Computed values

crystal  space group  theory  formation energy from the elements [eV/atom]  observed
Li2EuYbSb2  Pmn2_1, orthorhombic  r2SCAN  -1.1  -
full-Heusler Ni2ZrSn  -  r²SCAN+rVV10  -0.5  -
ScRhGa2  Cmcm, orthorhombic  r2SCAN  -0.8  -
hocartite (Ag2FeSnS4)  -  PBE  -0.3  formation enthalpy = -322.1 kJ/mol (298 K, solid-state EMF)
KH4IF4  Amm2, orthorhombic  r2SCAN  -1.6  -
Ta2NiTe3  P2_1/m, monoclinic  r²SCAN+rVV10  -0.2  -
Mg2Ag5Ga3  I4/m, tetragonal  r2SCAN  -0.1  -
rutile TiO2  P4_2/mnm, tetragonal  r2SCAN  -3.3  formation enthalpy = -3.26 eV/atom (rutile, 298 K)